DFT results

SevenNet-0 (machine-learned potential) gives monoclinic O4ScTa [P2_1] (+1.5% isotropic strain within the (100) plane) a mean atomic volume of 11.4 Å³ per atom. DFT-PBEsol predicts that trigonal Ge6PbSi5 [P3m1] has a mean atomic volume of 23.4 Å³ per atom. DFT-PBEsol predicts that monoclinic Ag3Ir3Mo2W4 [Pm] has a mean atomic volume of 15.2 Å³ per atom. In experiments on Sb (Pm-3m), the volume is 31.55 Å³/atom (diffraction). PBEsol+D3(BJ) predicts that cubic Sb [Pm-3m] has a mean atomic volume of 27.3 Å³ per atom. Stillinger-Weber (force field) predicts that Cd3Hg3SeTe5 [Cm] (+2% uniaxial strain along [100]) has a mean atomic volume of 33.1 Å³ per atom. As measured, CuInO2 (R-3m) has a volume of 13.60 Å³/atom (diffraction). PBE+D3(BJ) gives tetragonal CuInO2 [P4mm] a mean atomic volume of 12.1 Å³ per atom. DFT (LDA) predicts that Sr2PbSnO6 [I4/m] has a mean atomic volume of 13.8 Å³ per atom. PET-MAD-S 1.6 (machine-learned potential) predicts that monoclinic Ni2PdPtSi4 [Pm] (+1.2% isotropic strain within the (001) plane) has a mean atomic volume of 13.6 Å³ per atom. GFN1-xTB (tight binding) gives tetragonal ordered In0.5Ga0.25Al0.25P [P-4m2] (-1% isotropic strain within the (001) plane) a mean atomic volume of 23.6 Å³ per atom. Experiment gives S2Si (I-42d) a volume of 21.34 Å³/atom (diffraction). DFT-r2SCAN predicts that monoclinic S2Si [C2] has a mean atomic volume of 25.9 Å³ per atom. DFT-PBEsol gives monoclinic Ga2NP [Cm] a mean atomic volume of 15.3 Å³ per atom. DFT (LDA) predicts that α-Br3CsSn (-1% isotropic strain within the (110) plane) has a mean atomic volume of 36.9 Å³ per atom.